First-principles data

We ran DFT (PBE) on Fe3CoB4 in Pm (-1.5% strain applied along the [010] axis) and found that its longest distance from Co to its first shell of neighbours is 2.139 Å and its mean transverse strain is 0.549 %. When VPt2Se4Te2 in C2/m is calculated with rSCAN (remark: doubtful: it includes the strain energy of another functional's geometry), the energy of formation is -0.44 eV per atom. When HfZrTa2Se8 in P2/m is calculated with r2SCAN+D3(BJ), the lattice constant a is 6.280 Å, the lattice constant b is 3.605 Å, the lattice constant c is 12.44 Å, the density is 7.447 g/cm³, the mean distance to the nearest neighbour is 2.612 Å and the β of the conventional cell is 90.19 °. When Cu2NiSn in Pm (+1% uniaxial strain along [100]) is calculated with DFT (PBEsol), the density of states within about 0.2 eV of the Fermi level is 0.445 states/eV per atom, the energy relative to the unstrained cell is 0.412 meV/atom and the uniaxial stress, positive in tension is 1.091 GPa. When Li2TaNbO6 in R-3 (under biaxial strain of -1.5% in the (0001) plane) is calculated with DFT (PBE), the strain normal to the (0001) plane is 1.081 %. Experiment gives unstrained TiO2 (anatase, I41/amd) a hole mass of 0.8 m_e. When TiO2 in P42/mnm (same cell size and shape as SnO2) is calculated with DFT (r2SCAN), the hole mass (harmonic mean over directions) is 2.320 m_e. Experimentally, CrCl3 (R-3) has an ordered moment of 2.86 μB (for Cr, at 5.5 K, by neutron diffraction, on a single crystal). When rhombohedral CrCl3 in R-3 is calculated with r2SCAN+rVV10, the largest spin moment on one atom is 2.700 μB. When CuMnOS in Pm is calculated with DFT (PBEsol), the density is 5.376 g/cm³, the mean distance to the nearest neighbour is 2.030 Å, the lattice constant a is 5.476 Å, the lattice constant b is 3.291 Å, the lattice constant c is 5.709 Å and the β of the conventional cell is 90.19 °. When a sheet of WSeS is calculated with GFN1-xTB (tight binding), the theoretical smallest direct gap is 2.094 eV. We ran DFT (LDA) on cubic Laves phase ZrV2 and found that its density of states within about 0.2 eV of the Fermi level is 1.692 states/eV per atom. As measured, BN (hexagonal (h-BN), P63/mmc) has a smallest direct gap of 6.4 eV (film, 300 K, photocurrent spectroscopy). When hexagonal BN (ε_biax = -2.25% in the (0001) plane, all other strains zero) is calculated with rev-vdW-DF2, the theoretical smallest direct gap is 3.718 eV. When PdNiSi2 in Pmc21 is calculated with DFT (PBE), the lattice constant a is 3.396 Å, the lattice constant b is 5.931 Å, the lattice constant c is 5.411 Å, the density is 6.744 g/cm³, the mean distance to the nearest neighbour is 2.349 Å and the shortest distance from Pd to its first shell of neighbours is 2.417 Å. We ran revTPSS on Sn2Si5Ge in P3m1 (-1% strain applied along the [11-20] axis) and found that its density of states within about 0.2 eV of the Fermi level is 0.072 states/eV per atom. We ran DFT (PBE) on Sc2PtPd in Fm-3m and found that its density is 8.981 g/cm³, its mean distance to the nearest neighbour is 2.864 Å, its lattice constant a is 6.615 Å and its mean distance from the Pd site to its 8 nearest neighbours is 2.864 Å. We ran DFT (r2SCAN) on Cd3Cu4O7 in Imm2 and found that its volume is 11.6 Å³ per atom. When In2AlPAs2 in P3m1 is calculated with PET-OMAD-S (machine-learned potential), the energy of formation is -0.26 eV per atom. We ran DFT (r2SCAN) on Mn2CoAuGe2 in P-6m2 (remark: not the ground state; doubtful: it includes the strain energy of another functional's geometry) and found that its energy of formation is 0.00 eV per atom. Experimentally, AlSb (F-43m) has a volume of 28.86 Å³/atom (diffraction). When AlSb in Cmcm is calculated with PET-OMat-S (machine-learned potential), the volume is 24.7 Å³ per atom. When 6H-Ba4Ta2O9 in P63/m (ε_biax = +2.4% in the (0001) plane, all other strains zero) is calculated with HSEsol, the theoretical band gap is 5.51 eV. We ran PET-OMat-S (machine-learned potential) on B1 MgS (under biaxial strain of +2.25% in the (111) plane) and found that its energy relative to the unstrained cell is 8.719 meV/atom and its mean in-plane stress, positive in tension is 3.394 GPa. When W2Mo2S7Se in Cm (-0.5% strain applied along the [001] axis) is calculated with PBE+D3(BJ), the lattice constant a is 25.00 Å, the lattice constant b is 3.171 Å, the lattice constant c is 5.455 Å, the density is 6.789 g/cm³, the mean distance to the nearest neighbour is 2.409 Å and the shortest distance from S to its first shell of neighbours is 2.391 Å. As measured, unstrained LaTaN2O (perovskite) has an optical gap of 2.0 eV (powder, from absorption onset wavelength, diffuse reflectance). We ran DFT (PBE) on LaTaN2O in Fmmm (-1% strain applied along the [010] axis) and found that its theoretical band gap is 0.83 eV. We ran DFT (PBEsol) on PbSn4Se5 in I4/mmm (+2.25% strain applied along the [100] axis) (remark: doubtful: the k-mesh, or the interpolation on it, may be too coarse) and found that its mean distance to the nearest neighbour is 2.961 Å and its shortest distance from Se to its first shell of neighbours is 2.944 Å. We ran PET-OMat-S (machine-learned potential) on Ga2Al2AsSb3 in R3m and found that its bulk modulus is 50 GPa.